Simulation summary

## copper titanium selenide Cu2TiSe3 in C2/m
r2SCANh results
theoretical VBM–CBM gap: 0.9 eV

## YPdZn in P-62m
DFT-r2SCAN results
theoretical VBM–CBM gap: 0.0 eV

## MgZn2O3 in Cmc21
DD-r2SCANH with spin-orbit coupling results
theoretical VBM–CBM gap: 4.7 eV
expt.: MgZn2O3 (alloy, P63mc): band gap = 3.99 eV (film, optical transmission)

## CuCd2GaS4 in I-42m
DFT-r2SCAN results
theoretical VBM–CBM gap: 1.0 eV

## lanthanum hafnium fluoride LaHf2F11 in Ibam
DFT-HSE06 results
theoretical VBM–CBM gap: 9.0 eV

## strontium hafnium titanium oxide Sr4Hf3TiO12 in P-1
DD-r2SCANH with spin-orbit coupling results
theoretical VBM–CBM gap: 5.2 eV

## magnesium zinc selenide MgZnSe2 in I-42d
DFT-HSE06 results
theoretical VBM–CBM gap: 3.0 eV

## intermetallic ScHf5 in P-62m
DFT-r2SCAN results
theoretical VBM–CBM gap: 0.0 eV